Calculated properties

compound & symmetry & case & method & result & observed \\
\hline
monoclinic BeN3Cl & P2_1/m & - & r2SCAN+rVV10 & static k value 4.8 & - \\
rhombohedral Sn3Hf4B4 & R3m & - & r2SCAN meta-GGA & V/N 15.7 Å3/atom & - \\
tetragonal PbBa3N & P4/mmm & - & r2SCAN meta-GGA & square root of the Fermi-surface average of v_F² 4.18 10⁵ m/s & - \\
orthorhombic Re2VB4 & Immm & - & DFT (PBE) & magnetic moment 0.00 μB/atom & - \\
orthorhombic Al4Sb2O9 & Pbam & - & r2SCAN meta-GGA & enthalpy of formation -2.70 eV/atom & - \\
RbLuF4 & Pmma & - & r2SCAN meta-GGA & V/N 17.8 Å3/atom & - \\
tetragonal LuOBr (lutetium oxide bromide) & P4/nmm & - & HSE06 hybrid DFT & calculated smallest direct band-gap energy Eg,dir 5.65 eV & - \\
tetragonal potassium azide & - & - & HSE06 hybrid DFT & V/N 17.0 Å3/atom & volume 16.62 Å³/atom (diffraction) \\
rhombohedral K7Li6Be6PF30 & R3 & - & r2SCAN+rVV10 & V/N 16.3 Å3/atom & - \\
rhombohedral SnPbRb2H2 & R3m & - & r2SCAN with spin-orbit coupling & VB-edge spin splitting Δv from r2SCAN 0.000 meV; Rashba parameter at the VBM (r2SCAN) 0.10 eV Å; r2SCAN spin splitting at the conduction band minimum 39 meV; Rashba coupling strength αR at the bottom of the conduction band in r2SCAN 3.14 eV Å; r²SCAN single-axis weight of the spin polarisation at the bottom of the conduction band 50 % & - \\
tetragonal CuLiC4O4 & I-4 & - & r2SCAN meta-GGA & enthalpy of formation -0.72 eV/atom & - \\
triclinic HgCsSiTe3 & P-1 & - & DFT (PBEsol) & ρ 5.77 g/cm3 & - \\
NbOCl2 & C2 & temperature: 300 & r2SCAN+D4 & 4ph scattering rate Γ_4ph normalised by the total rate for heat-carrying modes at 300 K (BTE with r2SCAN force constants) 14 %; phonon mean free path at 50% cumulative lattice thermal conductivity at 300 K (BTE, r2SCAN) 19.1 nm & - \\
tetragonal PdNaH2 & P4/mmm & - & r2SCAN meta-GGA & phonon contribution to the resistivity at T = 300 K along the best-conducting axis 2.80 μΩ-cm; ratio of the largest to the smallest principal resistivity 4.94; Ziman resistivity ρe-ph at T = 77 K (r²SCAN) 0.27 μΩ-cm; temperature coefficient of the phonon-limited resistivity at 300 K in r2SCAN 0.65 % per K; r2SCAN Drude scattering time τ at 300 K 36.6 fs; unscreened plasma frequency ωp from the r²SCAN functional 5.92 eV & - \\
tetragonal MgLi2SiTe4 & I-4 & - & r2SCAN meta-GGA & ρ 3.88 g/cm3; cohesive energy per atom 3.08 eV/atom & - \\
hexagonal BeScSi & P6_3/mmc & - & r2SCAN meta-GGA & ρ 3.01 g/cm3; energy relative to competing phases -32 meV atom⁻¹; cohesive energy per atom 4.79 eV/atom; electronic density of states at the Fermi level N(EF) 0.41 per eV per atom & - \\